Ba2SnTiO6 [Amm2], -1.5% uniaxial strain along [010]
functional: DFT (PBEsol)
lattice constant a: 8.097 Å
lattice constant b: 5.704 Å
lattice constant c: 5.823 Å
density: 6.635 g/cm³
mean distance to the nearest neighbour: 2.121 Å
shortest distance from Ba to its first shell of neighbours: 2.806 Å

AsB3NP [P3m1]
functional: PET-OMAD-S (machine-learned potential)
elastic constant C44: 127.6 GPa

CoPd3Si4 [Pm]
functional: DFT (PBEsol)
density of states at the Fermi level: 0.269 states/eV per atom

ordered Hf0.5Ti0.5O2 [P-4m2]
functional: DFT-LDA
volume: 10.0 Å³/atom

NiTi3 [R-3m]
functional: DFT-LDA
density of states within about 0.2 eV of the Fermi level: 1.299 states/eV per atom
mean Fermi velocity: 2.377 10⁵ m/s

B8 iron(II) oxide, +4.5% uniaxial strain parallel to [11-20]
functional: r2SCAN meta-GGA
magnetic moment: 0.00 μB/atom

AlGaIn2N4 [P3m1]
functional: DFT-LDA
remark: doubtful: it includes the strain energy of another functional's geometry
formation energy: -0.63 eV/atom

Cu3Sn [P6_3/mmc], -1.5% uniaxial strain parallel to [1-100]
functional: r2SCAN meta-GGA
theoretical band gap: 0.00 eV
measured: unstrained Cu3Sn (Cmcm): band gap = 0 eV (metallic, no gap)

HfNTi [Pmn2_1], +1.2% uniaxial strain parallel to [010]
functional: MACE-MPA-0 (machine-learned potential)
energy relative to the unstrained cell: 1.278 meV/atom
uniaxial stress, positive in tension: 2.538 GPa

ZnHgTe2 [R3m], +1% biaxial strain in the (0001) plane
functional: DFT-LDA
energy relative to the unstrained cell: 1.667 meV/atom
mean in-plane stress, positive in tension: 0.864 GPa

ordered GaSe0.5S0.5 [P-6m2]
functional: MACE-MPA-0+D3(BJ) (machine-learned potential)
volume: 23.5 Å³/atom

ordered Si0.5Ge0.25Sn0.25 [P3m1], +2% (0001) biaxial strain
functional: DFT (PBE)
theoretical band gap: 0.00 eV